Simulation summary

HSE06@PBE run on B20 RuSi, Ge substituting for Si, site fraction 1/16 finished: computed widest gap near the Fermi level = 0.668 eV, computed gap between filled and empty levels = 0.668 eV; vs measured: undoped RuSi (P213): band gap = 0.26 eV (electrical transport)
DFT (PBEsol) run on double perovskite Cs2AgInBr6 (remark: doubtful) finished: computed widest gap near the Fermi level = 0.288 eV; vs measured: optical gap = 2.36 eV (powder, diffuse reflectance)
hybrid DFT (HSE06) run on YGaO3 [No. 155], neutral O vacancy (next to 2 Ga and 2 Y), 40-atom host supercell finished: computed widest gap near the Fermi level = 2.884 eV, computed gap between filled and empty levels = 2.884 eV
revPBE+D3(BJ) run on Ga4Se3S [No. 156] finished: computed widest gap near the Fermi level = 1.033 eV, computed gap between filled and empty levels = 1.033 eV
vdW-DF-cx run on Cs2SnI6 double perovskite finished: computed widest gap near the Fermi level = 2.474 eV, computed gap between filled and empty levels = 0.164 eV
DFT (PBE) run on Ba2MgB6O12 [No. 148] finished: computed widest gap near the Fermi level = 5.203 eV, computed gap between filled and empty levels = 5.203 eV; vs measured: optical gap = 6.97 eV (single crystal, UV transmission cut-off)
DFT (PBE) run on paraelectric CsH2PO4, Ge substituting for P, site fraction 1/4 (remark: doubtful) finished: computed widest gap near the Fermi level = 4.350 eV, computed gap between filled and empty levels = 0.117 eV
HSEsol run on B1 MgO, P substituting for O, site fraction 1/16 finished: computed widest gap near the Fermi level = 3.889 eV, computed gap between filled and empty levels = 0.000 eV, net spin moment of the cell = 1 μB, largest spin moment on one atom = 0.326 μB; vs measured: undoped MgO (Fm-3m): band gap = 7.7 eV (direct, optical)
HSE06@PBE run on γ-Y2Si2O7 [P21/c], Zr substituting for Y, 12.5% Zr finished: computed widest gap near the Fermi level = 5.441 eV, computed gap between filled and empty levels = 1.347 eV, net spin moment of the cell = 1 μB, largest spin moment on one atom = 0.570 μB
PBEsol+D3(BJ) run on Ga4Al3As6Sb [I-4m2], C substituting for As (site 3 of 3), 16.7% C finished: computed widest gap near the Fermi level = 0.491 eV, computed gap between filled and empty levels = 0.000 eV
r2SCANh run on wurtzite CdS [No. 186], neutral S vacancy, 36-atom host supercell finished: computed widest gap near the Fermi level = 2.862 eV, computed gap between filled and empty levels = 2.862 eV; vs measured: undoped CdS (P63mc): band gap = 2.42 eV
DFT (r2SCAN) run on Rb2SiF6 [No. 225], O substituting for F, site fraction 1/24 finished: computed widest gap near the Fermi level = 6.123 eV, computed gap between filled and empty levels = 0.000 eV